Task: estimate the PBEsol result for CdCoO2 in P-4m2, #115 (remark: not the ground state).
Answer: magnetic moment 0.76 μB/atom

Q: What does PW91 give for EuCo2As2 in I4/mmm?
A: The magnetic moment is 1.67 μB/atom.
Experiment gives it a saturation moment per atom of 1.406 μB (ThCr2Si2-type tetragonal, 2 K, high-field magnetisation).

Task: estimate the PBE+U result for MgY2CrO6 in P21/c, #14.
Answer: magnetic moment 0.20 μB/atom

Q: What does PBE+U give for CoTeO3 in Pnma, #62?
A: The magnetic moment is 0.60 μB/atom.

Task: estimate the LDA (VWN) result for RuCoNi2 in F-43m, #216.
Answer: magnetic moment 0.71 μB/atom

Q: What does mBJ give for cubic perovskite CaMnO3?
A: The magnetic moment is 0.00 μB/atom.

Q: What does PBEsol give for La2Co2AlAs in P4mm, #99 (+0.5% biaxial strain in the (001) plane)?
A: The magnetic moment is 0.16 μB/atom.

Q: What does r²SCAN give for Co3Si in P63/mmc (spins ferromagnetic)?
A: The magnetic moment is 0.93 μB/atom.

Task: estimate the WC result for Eu3FeO in Pm-3m, #221.
Answer: magnetic moment 4.46 μB/atom

Q: What does PBE+U give for NaEu2AlP2 in Ibam, #72?
A: The magnetic moment is 0.00 μB/atom.

Task: estimate the PBE+U result for Li4EuLu3Sn4 in P63mc, #186.
Answer: magnetic moment 0.59 μB/atom

Q: What does PBEsol give for LaNdFeO4 in I4mm, #107?
A: The magnetic moment is 0.84 μB/atom.

Task: estimate the PBEsol result for MnPd2 in Pnma, #62 (-1% biaxial strain in the (001) plane).
Answer: magnetic moment 0.00 μB/atom

Q: What does r²SCAN give for CaMn2S3 in P-3m1, #164?
A: The magnetic moment is 1.67 μB/atom.

Task: estimate the WC result for FeTe in P63/mmc.
Answer: magnetic moment 1.14 μB/atom

Task: estimate the PBEsol result for CoNi7Al8 in Pmmm, #47 (+0.5% biaxial strain in the (001) plane).
Answer: magnetic moment 0.03 μB/atom

Task: estimate the PBE result for Sr2HfMnO6 in P4/mmm, #123 (on the lattice of Sr2HfTiO6).
Answer: magnetic moment 0.31 μB/atom

Q: What does HSEsol give for CrF2 in P21/c, #14 (+2.25% uniaxial strain along [100])?
A: The magnetic moment is 1.33 μB/atom.

Task: estimate the optB86b-vdW result for CoMg in P-6m2.
Answer: magnetic moment 0.60 μB/atom

Q: What does PBE give for ordered CoPtSi0.5Ge0.5 in Pm, #6?
A: The magnetic moment is 0.19 μB/atom.

Task: estimate the PBE result for RhNiCu in I4mm, #107 (+1% biaxial strain in the (001) plane).
Answer: magnetic moment 0.46 μB/atom

Q: What does LDA give for Fe2PtNi in Pmmm (+4.5% biaxial strain in the (010) plane)?
A: The magnetic moment is 1.66 μB/atom.

Task: estimate the PBEsol result for Ni in I4/mmm, #139.
Answer: magnetic moment 0.00 μB/atom
In experiments on Ni (fcc, Fm-3m), the saturation moment per atom is 0.6 μB.

Q: What does r²SCAN give for InVSe4 in Cmmm, #65 (at 5 GPa)?
A: The magnetic moment is 0.10 μB/atom.

Q: What does PBEsol give for InFe3O6 in R3, #146 (-1% biaxial strain in the (0001) plane)?
A: The magnetic moment is 0.50 μB/atom.

Task: estimate the HSEsol result for Nb4MnS8 in P63/mmc, #194 (remark: not the ground state).
Answer: magnetic moment 0.29 μB/atom
Experiment gives it a net moment of 0.323 μB/atom (at 2 K, by magnetometry, on a single crystal).

Task: estimate the PBEsol result for TaW2Co8Ni in Pmm2, #25.
Answer: magnetic moment 0.00 μB/atom

Task: estimate the PBEsol result for WNb2VO8 in Pm, #6 (+3% uniaxial strain along [100]) (remark: doubtful).
Answer: magnetic moment 0.14 μB/atom

Q: What does PBEsol give for MnCoPd3Fe3 in P-4m2?
A: The magnetic moment is 1.83 μB/atom.

Task: estimate the r²SCAN result for CdMn3Te4 in P-3m1.
Answer: magnetic moment 0.62 μB/atom

Task: estimate the AM05+U result for GdYN2 in P-6m2, #187.
Answer: magnetic moment 1.75 μB/atom

Q: What does PBEsol give for Li3Co2TaO6 in C2/m, #12?
A: The magnetic moment is 0.51 μB/atom.